formula & symmetry & case & theory & remark & ω$_{max}$(Γ) [cm-1] & experiment \\
\hline
NaBiO2 & R-3m & - & PBE & without LO-TO splitting & 456 & - \\
half-Heusler HfNiSi & - & under uniaxial strain of +2.25% in the [001] direction, other dimensions fixed & RPBE & without LO-TO splitting & 289 & - \\
SnGe$_4$Si & P3m1, #156 & - & r²SCAN & without LO-TO splitting & 389 & - \\
HfSnO$_4$ & Cmmm, #65 & - & SevenNet-l3i5 (machine-learned potential) & without LO-TO splitting & 738 & - \\
BiSbSeTe2 & - & sheet, +3.2% uniaxial strain in its plane, at right angles to a shortest lattice vector, other dimensions held & PBE & without LO-TO splitting & 166 & - \\
magnesium germanium nitride & P3m1, #156 & +2% equibiaxial strain in (0001) & PET-OMAD-S (machine-learned potential) & without LO-TO splitting & 791 & - \\
moncheite (platinum ditelluride) & - & - & rev-vdW-DF2 & without LO-TO splitting & 165 & - \\
CdZnNb$_2$O$_7$ & C2, #5 & - & MACE-MPA-0+D3(BJ) (machine-learned potential) & without LO-TO splitting & 782 & - \\
Pb$_3$CdSnS$_5$ & I4mm, #107 & - & PET-OMAD-S (machine-learned potential) & without LO-TO splitting & 262 & - \\
cubic SrF2 & Fm-3m & - & PBEsol & without LO-TO splitting & 284 & highest zone-centre phonon 383 cm⁻¹ (fluorite, 300 K) \\
4H-carborundum & - & (0001) biaxial strain, ε$_∥$ = +1.5%, ε$_⊥$ = 0 & PBE & without LO-TO splitting & 876 & unstrained SiC (3-layer polytype, F-43m): highest zone-centre phonon 795 cm⁻¹ (Raman) \\
cubic CsO$_4$Cl & - & +1.2% equibiaxial strain in (111) & revPBE & without LO-TO splitting & 999 & - \\